Simulation summary

Within rev-vdW-DF2, TiSn3TeS7 (Pm) is found to have a V/N of 23.5 Å³ per atom.
Within HSE06, LaPt12B6 (R-3m) is found to have a V/N of 14.3 Å³ per atom.
Within LDA, HfTe (P4/nmm) is found to have a V/N of 22.8 Å³ per atom.
Within r²SCAN, BaSrHf2O6 (Fm-3m) is found to have a V/N of 14.3 Å³ per atom.
Hf2TiNi4Ge4 (Immm) was studied in HISS, where its V/N equals 14.2 Å³ per atom.
Within PBEsol, Sc5HfLi4 (P4/mmm) is found to have a V/N of 20.9 Å³ per atom.
TaMoSi2C4 (P3m1) (P3m1 order with 30% unlike pairs) was studied in r²SCAN, where its V/N equals 12.0 Å³ per atom.
As measured, GeO2 (P42/mnm) has a volume of 9.20 Å³/atom (diffraction). Within SevenNet-l3i5 (machine-learned potential), germania (I41/amd) is found to have a V/N of 10.9 Å³ per atom.
Within MACE-MPA-0 (machine-learned potential), MnTa3B4 (Pmm2) is found to have a V/N of 10.6 Å³ per atom.
Within MACE-MPA-0 (machine-learned potential), Ti4AuAsN2 (P-6m2) is found to have a V/N of 13.3 Å³ per atom.
Within MACE-MPA-0 (machine-learned potential), ZnPb4S5 (R-3m) is found to have a V/N of 24.8 Å³ per atom.
CaTcF6 (P312) was studied in WC, where its V/N equals 14.3 Å³ per atom.
Within PBEsol, Cd3Zn5Te8 (R3m) is found to have a V/N of 30.2 Å³ per atom.
FeGaAl (P42/mmc) was studied in r²SCAN (remark: not the ground state), where its V/N equals 15.3 Å³ per atom.
Y2NP (P4/nmm) (under 2 GPa) was studied in PBEsol, where its V/N equals 19.2 Å³ per atom.
FePd2Ni5 (I4/mmm) (at 6 GPa) was studied in EAM (force field), where its V/N equals 11.7 Å³ per atom.
As measured, AsSb (R-3m) has a volume of 25.35 Å³/atom (diffraction). Within r²SCAN+D3(BJ), AsSb (P63/mmc) is found to have a V/N of 24.4 Å³ per atom.
In the lab, LaNi2 (Fd-3m) shows a volume of 15.86 Å³/atom (diffraction). cubic Laves phase LaNi2 was studied in HSE06, where its V/N equals 16.4 Å³ per atom.
As measured, CoB (Pnma) has a volume of 7.86 Å³/atom (diffraction). Within LDA, cobalt monoboride (P-6m2) is found to have a V/N of 7.9 Å³ per atom.
When Al6C3N2 (R-3m) at ambient pressure is measured, the volume is 11.08 Å³/atom (diffraction). Within PBEsol, Al6C3N2 (R-3m) (under 12 GPa) is found to have a V/N of 10.5 Å³ per atom.
Experiment gives SrCO3 (Pnma) a volume of 12.84 Å³/atom (diffraction). strontium carbonate (R32) was studied in vdW-DF-cx, where its V/N equals 14.5 Å³ per atom.
Ni2Ag2In5Bi (P3m1) (under 1.5 GPa) was studied in PBEsol, where its V/N equals 20.2 Å³ per atom.
Within r²SCAN+rVV10, Mn5Ni (P-62m) is found to have a V/N of 10.3 Å³ per atom.
Within HISS, Ta2WMo6 (C2/m) is found to have a V/N of 15.9 Å³ per atom.
SrAsH (R3m) (+0.75% biaxial strain in the (0001) plane) was studied in vdW-DF-cx, where its V/N equals 22.0 Å³ per atom.
Within PET-OMat-S (machine-learned potential), Na2BaPb2Te4 (C2/m) is found to have a V/N of 39.9 Å³ per atom.
Within r²SCAN, In3Al2N2P3 (R3m) (ε_biax = -1% in the (0001) plane) is found to have a V/N of 19.0 Å³ per atom.
Experiment gives V2MoO8 (Cmm2) at ambient pressure a volume of 13.18 Å³/atom (diffraction). Within PET-OMAD-S (machine-learned potential), V2MoO8 (C2/m) (under 4 GPa) is found to have a V/N of 12.1 Å³ per atom.
Measurements on Ti3NiS6 (R-3) find a volume of 16.95 Å³/atom (diffraction). Ti3NiS6 (R-3) was studied in PBEsol, where its V/N equals 16.0 Å³ per atom.
Within vdW-DF2, CsCl-type CsBr (Pm-3m) (-2.4% biaxial strain in the (110) plane) is found to have a V/N of 41.9 Å³ per atom.
NaSb3O4Br2 (Amm2) was studied in PBEsol, where its V/N equals 17.7 Å³ per atom.
Within PBEsol, YCoNi3Sn6 (Cm) (-1% biaxial strain in the (001) plane) is found to have a V/N of 18.7 Å³ per atom.